formula	symmetry	case	lab value	theory	remark	result
delta-AuSn	P63/mmc	-	volume 22.35 Å³/atom (diffraction)	vdW-DF-cx	-	volume 23 Å³/atom
B2 cobalt aluminide	Pm-3m	-	-	DFT (PBEsol)	-	volume 11 Å³/atom
Nd3Ni13B2	P6/mmm	-	-	r2SCAN+rVV10	-	formation energy -0.3 eV/atom
CoFe2O4	Imma	-	-	PBE+U	-	volume 11 Å³/atom
monoclinic tungsten dioxide	-	-	-	r2SCAN meta-GGA	-	magnetic moment 0.0 μB/atom
rock salt calcium oxide	Fm-3m	-	zone-centre LO phonon 587 cm⁻¹ (NaCl type, infrared reflection analysis)	DFT-LDA	-	highest phonon at Γ with LO-TO splitting 569 cm⁻¹; LO phonon at Γ 569 cm⁻¹
defect chalcopyrite mercury thiogallate	I-4	-	-	revTPSS	-	formation energy -0.5 eV/atom
CsCl-type ruthenium aluminide	-	-	a = 2.992 Å (quoted from Fleischer et al.)	HSE06 hybrid DFT	-	lattice constant a 2.970 Å
NaVSi2O6	C2/c	-	-	vdW-DF3-opt2	-	formation energy -2.7 eV/atom
LaAl	Cmcm	-	-	SCAN	-	lattice constant a 9.442 Å; lattice constant b 7.763 Å; lattice constant c 5.756 Å
HoAu3	Pmmn	-	a = 4.966, b = 6.06, c = 5.086 Å (diffraction, on the paper's own axes)	DFT (PBE)	-	lattice constant a 5.030 Å; lattice constant b 6.175 Å; lattice constant c 5.146 Å
wurtzite AlN	P63mc	-	formation enthalpy -318 kJ/mol, or -1.65 eV/atom (hexagonal, 298.15 K)	optB88-vdW	-	formation energy -1.7 eV/atom
KNb3O8	Cmcm	-	optical gap 3.06 eV (solid-state synthesis, photocatalyst powder)	PBE0	-	theoretical band gap 5.0 eV
cubic copper nitride	-	-	-	r2SCANh	the highest polar mode's	TO phonon at Γ 675 cm⁻¹
manganese metasilicate clinopyroxene	-	-	volume 11.39 Å³/atom (diffraction)	optB88-vdW	-	volume 12 Å³/atom
vacancy-ordered double perovskite cesium tellurium iodide	-	-	optical gap 1.52 eV (optical)	r2SCANh	-	theoretical band gap 2.0 eV
tetragonal iron telluride	P4/nmm	-	FeTe (P63/mmc): volume 17.67 Å³/atom (diffraction)	vdW-DF-cx	-	volume 21 Å³/atom
zinc arsenide	P42/nmc	-	formation enthalpy -136 kJ/mol, or -0.282 eV/atom	DFT (PBE)	-	formation energy -0.1 eV/atom
Pt5Se4	P21/c	-	volume 18.35 Å³/atom (diffraction)	r2SCAN meta-GGA	-	volume 19 Å³/atom
YCo3B2	P6/mmm	-	volume 11.18 Å³/atom (diffraction)	BLYP	-	volume 11 Å³/atom
beta-Ga2O3	C2/m	on the r2SCAN structure	smallest direct gap 4.9 eV (β, ARPES)	DD-RSH-CAM with spin-orbit coupling	-	theoretical least direct gap 5.67 eV
γ-copper(I) bromide	F-43m	-	volume 23.09 Å³/atom (diffraction)	vdW-DF-cx	-	volume 22 Å³/atom
BaMnF4	Cmc21	-	-	AM05, Reuss's bound, as under hydrostatic pressure	-	bulk modulus 52 GPa
C15b ZrNi5	-	-	-	RPBE	-	magnetic moment 0.1 μB/atom
zinc diarsenide	P21/c	single point on the r2SCAN geometry	band gap 0.92 eV	G0W0 and the Wannier-Mott model, for the lowest exciton, which may be dark or indirect	with the binding by the Wannier–Mott model	theoretical optical gap 0.99 eV
C1b MnPtSn	-	-	net moment 1.14 μB/atom	BLYP	-	magnetic moment 1.2 μB/atom
C14 Laves phase NbFe2	P63/mmc	-	-	revPBE	-	spin moment of Nb 0.14 μB; spin moment of Fe 1.77 μB
CsLu7Se11	Cmce	-	-	BEEF-vdW	-	theoretical least direct gap 1.82 eV
ilmenite-type sodium bismuthate	-	-	-	r2SCAN, corrected for spin-orbit coupling	-	formation energy -1.2 eV/atom
malayaite (CaSnSiO5)	-	-	refractive index 1.784 (malayaite, at 589 nm, single value given for biaxial mineral)	r2SCANh	of the electrons alone, at long wavelengths	refractive index 1.76; birefringence 0.0456
yttrium scandium aluminum garnet	Ia-3d	-	-	RPBE	-	formation energy -3.2 eV/atom
D024 TiNi3	-	-	a = 5.103, c = 8.272 Å (D0_24)	DFT (PBEsol)	-	lattice constant a 5.033 Å; lattice constant c 8.211 Å